Simulation summary

formula  symmetry  system  method  remark  result  measured
Ti3Fe2Ni  P4/mmm, No. 123  -  vdW-DF2  -  density of states N(E) averaged over approximately E_F ± 0.4 eV 0.990 states/eV per atom  -
Mg6Ga2N  Fm-3m, No. 225  -  r2SCAN  without LO-TO splitting  top zone-centre optical mode 499 cm-1  -
Ta3WAs4  C2, No. 5  -  r2SCAN  without LO-TO splitting  top zone-centre optical mode 277 cm-1  -
LaLuS2  R-3m, No. 166  -  PBEsol  -  direction-averaged ρλ 13.08 10⁻¹⁶ Ω m²; basal-plane ρλ 13.15 10⁻¹⁶ Ω m²; c-axis resistivity–mean free path product 12.94 10⁻¹⁶ Ω m²; ν_VRH 0.277; v_L (polycrystal) 4.758 km/s; S-wave velocity of the polycrystalline material 2.645 km/s  -
NbSiAs  P4/nmm, No. 129  -  optB88-vdW  -  atomic volume 16.7 Å³ per atom  volume = 16.04 Å³/atom (diffraction)
Al2Sn4O11  P-1, No. 2  -  SCAN+rVV10  doubtful  direction-averaged hole mass m_h (harmonic mean) 4.426 m_0  -
Cs4ZnAs2  R-3m, No. 166  -  r2SCAN  -  CBM effective mass 0.29 m_0  -
InAl3P2Sb2  Cm, No. 8  -  HSE06  -  lattice parameter along the a axis 13.75 angstrom; cell length b 4.190 angstrom; c 7.258 angstrom; density 4.040 g/cm³; average nearest-neighbour interatomic distance 2.467 angstrom; lattice parameter β (conventional cell) 99.77 °  -
Sn5MgS4Te2  P3m1, No. 156  -  HSE06  -  computed lowest direct bandgap 1.256 eV; direction-averaged hole mass m_h (harmonic mean) 0.535 m_0  -
Sc3IrGaAl2Ge2  Amm2, No. 38  -  PET-OMat-S (machine-learned potential)  -  G_VRH 66.33 GPa; VRH-averaged elastic modulus E 163.6 GPa; ν_VRH 0.234; v_L (polycrystal) 5.542 km/s; S-wave velocity of the polycrystalline material 3.268 km/s; θ_D^el 413.6 K  -
HfNb2Si2C5  R3m, No. 160  -  LDA  -  density of states N(E) averaged over approximately E_F ± 0.2 eV 0.378 states/eV per atom  -
LuZn2SbSO5  P1  -  r2SCAN  -  lowest ω_opt(Γ) (< 0 if imaginary) 91.03 cm-1; ε_∞ (isotropic average) 4.743; directionally averaged long-wavelength refractive index 2.178  -
LaCo2B2  I4/mmm, No. 139  -  PBEsol  without LO-TO splitting  top zone-centre optical mode 613 cm-1  -
Ag4Cl3Br  I-42m, No. 121  -  MACE-MPA-0 (machine-learned potential)  -  elastic constant C44 6.09 GPa; ν_VRH 0.452  -
MnCoRuSn  Pmmm  -  WC  -  density of states N(E) averaged over approximately E_F ± 0.2 eV 0.569 states/eV per atom; Fermi velocity averaged over the Fermi surface 2.079 10⁵ m/s; spin polarization ratio near the Fermi energy 76.93 %; largest on-site spin moment 3.253 μB  -
BeZnTe2  P-4m2, No. 115  -  LDA  -  computed band gap 1.65 eV  -
ScInZr2O4  Cmmm, No. 65  -  rMS-RPBEl  -  density of states N(E) averaged over approximately E_F ± 0.2 eV 0.407 states/eV per atom  -
Ag2B2Te3Se  C2  -  M08-SO  -  computed band gap 3.58 eV  -
CrAs2  P-6m2, No. 187  -  PET-OMat-S+D3(BJ) (machine-learned potential)  -  lowest ω_opt(Γ) (< 0 if imaginary) 167.4 cm-1  -
Ga3AlN2As2  Cm, No. 8  -  r2SCAN  -  formation energy -0.31 eV/atom  -
Au4Cd2Sn3BiSb2  I-42m  -  MS1  doubtful  density of states N(E) averaged over approximately E_F ± 0.4 eV 0.346 states/eV per atom  -
MgCd3SeTe3  P3m1  -  HSE06  -  computed band gap 1.41 eV  -
HfPt2Ag  P4/mmm, No. 123  -  r2SCAN  -  computed band gap 0.00 eV  -
Sc2Rh6B  Fm-3m, No. 225  -  HSE06  -  density of states N(E) averaged over approximately E_F ± 0.2 eV 0.468 states/eV per atom; G_VRH 105.3 GPa; VRH-averaged elastic modulus E 272.3 GPa; elastic constant C11 338.4 GPa; elastic constant C12 159.0 GPa; elastic constant C44 117.2 GPa  -
α-SnS  Pnma  +3% biaxial strain in the (001) plane  r2SCAN  without LO-TO splitting  top zone-centre optical mode 295 cm-1  -
Zn2SnSiAs4  I-4, No. 82  -  PBEsol  -  formation energy -0.15 eV/atom  -
Rb2LiTlCl6  Fm-3m, No. 225  fixed Cs2LiTlCl6 cell  r2SCAN  -  average nearest-neighbour interatomic distance 2.824 angstrom; ⟨d_NN⟩ (Rb site, 12-fold coordination) 3.691 angstrom  -
HfZrIn  P4/nmm, No. 129  biaxial ε_∥ = -3.6%, (110) plane  HSE06  -  lowest ω_opt(Γ) (< 0 if imaginary) 74.24 cm-1  -
Mg2AlB6  R-3m, No. 166  -  HSE06  doubtful: it includes the strain energy of another functional's geometry  formation energy -0.13 eV/atom  -
MgZnTe2  P-4m2, No. 115  biaxial ε_∥ = -2.25%, (001) plane  DD-RSH-CAM  -  computed lowest direct bandgap 3.040 eV  -
NiIr7  Fm-3m, No. 225  -  PBEsol+DMFT  -  largest long-lived d-shell local moment in the paramagnetic state 0.334 μB; largest instantaneous d-electron local moment 1.050 μB; quasiparticle mass enhancement 1.193  -
K3Ta2AsO9  P-3m1, No. 164  -  PBEsol  -  CBM effective mass 0.65 m_0  -